{"formula": "InAlGa6As7Sb", "sg": "Cm", "case": "-0.5% uniaxial strain along [001]", "xc": "hybrid DFT (HSE06)", "computed minimum direct energy gap [eV]": 1.079}
{"formula": "AlCu2Sr2", "sg": "R-3m", "case": "+1.2% biaxial strain in the (0001) plane", "xc": "hybrid DFT (HSE06)", "D(E) averaged from about 0.2 eV below to about 0.2 eV above EF [states/eV per atom]": 0.518}
{"formula": "alamosite (PbSiO3)", "xc": "SevenNet-0 (machine-learned potential)", "volume [Å³/atom]": 15.7, "measured": "volume = 14.79 Å³/atom (diffraction)"}
{"formula": "Pd3Ir2Co", "sg": "R32", "xc": "SevenNet-0 (machine-learned potential)", "incompressibility [GPa]": 215}
{"formula": "InAu2Ce", "sg": "Fm-3m", "xc": "DFT (r2SCAN)", "volume [Å³/atom]": 22.5, "measured": "volume = 22.28 Å³/atom (diffraction)"}
{"formula": "ordered Be2Hf0.25Zr0.75", "sg": "Fmmm", "xc": "r2SCAN+SOC", "formation energy [eV/atom]": -0.19}
{"formula": "Ni4YLaSi4", "sg": "Cmmm", "xc": "DFT (r2SCAN)", "formation energy [eV/atom]": -0.82}
{"formula": "C4H12Cl2PtS2", "sg": "P21/c", "xc": "HSE06+D3", "shortest center-to-vertex distance in the C coordination polyhedron [Å]": 1.087, "d_max from C to its first coordination shell [Å]": 1.090}
{"formula": "PbCaBa", "sg": "P4/nmm", "xc": "DFT (r2SCAN)", "C13 [GPa]": 19.27, "C33 [GPa]": 45.93, "C44 [GPa]": 13.55, "Hill-averaged Poisson ratio": 0.248, "longitudinal wave velocity of the polycrystalline aggregate [km s⁻¹]": 3.009, "shear sound speed (polycrystalline) [km s⁻¹]": 1.742}
{"formula": "Ni3Ru3Ge2Si2", "sg": "Cm", "case": "+1% biaxial strain in the (010) plane", "xc": "DFT (PBEsol)", "computed Eg [eV]": 0.00}
{"formula": "L12 Pt3Fe", "sg": "Pm-3m", "xc": "MEAM (force field)", "remark": "not the ground state", "volume [Å³/atom]": 14.2, "measured": "volume = 14.42 Å³/atom (diffraction)"}
{"formula": "IrCo3Ni", "sg": "Imm2", "case": "+2% biaxial strain in the (010) plane, other dimensions held", "xc": "hybrid DFT (HSE06)", "D(E) averaged from about 0.4 eV below to about 0.4 eV above EF [states/eV per atom]": 0.410, "largest local spin magnetic moment μ_spin [μ_B]": 2.212}
{"formula": "Xe", "sg": "Im-3m", "case": "+3.6% shear strain between [001] and [110]", "xc": "rVV10", "remark": "doubtful", "hole effective mass mh* harmonically averaged over directions [mₑ]": 1.173}
{"formula": "C7H5BrO2", "sg": "P21", "xc": "DFT (LDA)", "computed minimum direct energy gap [eV]": 2.406}
{"formula": "Nb2TiSi2C5", "sg": "P3m1", "xc": "PET-OMat-S (machine-learned potential)", "formation energy [eV/atom]": 0.04}
{"formula": "C14H22CuN4", "sg": "P-1", "case": "at 0.5 GPa", "xc": "HSE06+D3(BJ)", "remark": "doubtful: the cell isn't fully relaxed", "hole effective mass mh* harmonically averaged over directions [mₑ]": 8.601, "largest local spin magnetic moment μ_spin [μ_B]": 0.688}